First-principles data

Formula & Symmetry & Case & measured & Theory & Remark & Work function φ [eV] \\
\hline
Ti4CuZn & P4/mmm & (110) surface, 10.3 Å film & - & HSE06 hybrid DFT & - & 4.3 \\
orthorhombic TaSn$_2$(010) & Fddd, no. 70 & 9.8 Å film & - & MGGAC & - & 4.2 \\
Sc5HfZn6 & Cmmm & (010) surface, 20.9 Å film & - & r2SCAN+SOC & - & 3.9 \\
orthorhombic Y$_2$AgSe(110) & Cmcm, no. 63 & 7.8 Å film & - & optPBE-vdW & - & 3.2 \\
ScInAl & - & (11$\bar{2}$0) slab, about 14 Å thick & - & r2SCAN meta-GGA & - & 4.3 \\
HfZr2STe5 & Cm & sheet, 2 layers & - & DFT-LDA & - & 5.2 \\
SrAuP & - & (100) slab, about 8 Å thick (on the ordered crystal's own axes), with Hg for the outermost Au & - & MS1 & - & 3.1 \\
Ta5Mo2 & I4/mmm & (100) surface, 6.4 Å film & - & DFT (PBEsol) & - & 4.0 \\
hexagonal Y$_6$MoSb$_2$(10$\bar{1}$0) & P$\bar{6}$2m, no. 189 & 21.0 Å film & - & r2SCAN meta-GGA & - & 2.9 \\
rhombohedral Pd$_2$AgSn$_4$(10$\bar{1}$1) & R$\bar{3}$m, no. 166 & 11.2 Å film & - & r2SCAN meta-GGA & - & 4.4 \\
orthorhombic Pt$_5$Al(010) & Cmmm, no. 65 & 5.8 Å film & - & BEEF-vdW & - & 5.6 \\
Y6Al2C & Fm-3m & (111) surface, 11.1 Å film & - & r2SCAN+SOC & - & 3.6 \\
Zr2Ni2GeSb & I-42d & (110) surface, 8.4 Å film & - & r2SCAN+rVV10 & - & 4.2 \\
HfTi3Ga2 & Pmc21 & (110) surface, 9.5 Å film & - & DFT (PBEsol) & - & 3.5 \\
tetragonal iron disilicide(110) & P4/mmm, no. 123 & 11.4 Å film & FeSi2 (Cmce): work function 4.7 eV (film, ultraviolet photoelectron spectroscopy) & DFT-LDA & - & 5.1 \\
monoclinic V$_{10}$Mo(100) & C2/m, no. 12 & 5.3 Å film & - & r2SCAN meta-GGA & - & 3.6 \\
tetragonal Rh$_3$Cu(100) & I4/mmm, no. 139 & 5.6 Å film & - & optB88-vdW & - & 5.2 \\
orthorhombic TaNb$_2$Mo$_3$(110) & Amm2, no. 38 & 7.8 Å film & - & HSE12s & - & 3.8 \\
YRu$_2$GeSi & - & (100) slab, about 8 Å thick & - & r2SCAN meta-GGA & - & 4.4 \\
Nb3Al8 & C2/m & (100) surface, 13.8 Å film & - & vdW-DF2 & - & 3.8 \\
monoclinic FrAgF$_5$(100) & C2/m, no. 12 & 13.3 Å film & - & r2SCAN+rVV10+SOC & - & 8.7 \\
La3Ag2Al4 & - & (001) film, about 8 Å thick (on the ordered crystal's own axes) & - & GAM & - & 3.2 \\
rhombohedral PtNi$_6$(11$\bar{2}$0) & R$\bar{3}$m, no. 166 & 6.4 Å film & - & DFT (PBEsol) & - & 4.8 \\
Zr5VRu4 & P4/mmm & (110) surface, 9.1 Å film & - & HSE06 hybrid DFT & doubtful & 4.2 \\
hexagonal tin arsenide(10$\bar{1}$0) & P6$_3$/mmc, no. 194 & 6.9 Å film & - & HISS & - & 5.0 \\
tetragonal Ru$_2$Co$_3$Al$_5$(101) & P4/mmm, no. 123 & 11.3 Å film & - & DFT (PBEsol) & - & 4.0 \\
tetragonal ordered Sn$_{0.5}$Ge$_{3.5}$C(100) & I$\bar{4}$m2, no. 119 & 3.7 Å film & - & DFT (PBEsol) & doubtful & 4.2 \\
TiNbMo4Ru2 & R-3m & (11-20) surface, 8.8 Å film & - & HSE06 hybrid DFT & - & 4.6 \\
CoAuSn$_4$ & - & (10$\bar{1}$0) slab, about 8 Å thick ({211} on the underlying cubic axes), with Sb for the outermost Sn & - & DFT (PBEsol) & doubtful: a label or description may not fit the structure that was computed & 4.4 \\
α-zirconium monosilicide(110) & Pnma, no. 62 & 5.0 Å film & - & SG4 & - & 4.1 \\
tetragonal MgZr$_2$Mo(110) & P4/mmm, no. 123 & 4.8 Å film & - & DFT-LDA & - & 4.2 \\
rhombohedral La$_2$Zr$_3$Zn$_2$(11$\bar{2}$0) & R3m, no. 160 & 7.6 Å film & - & HSE06 hybrid DFT & - & 3.4 \\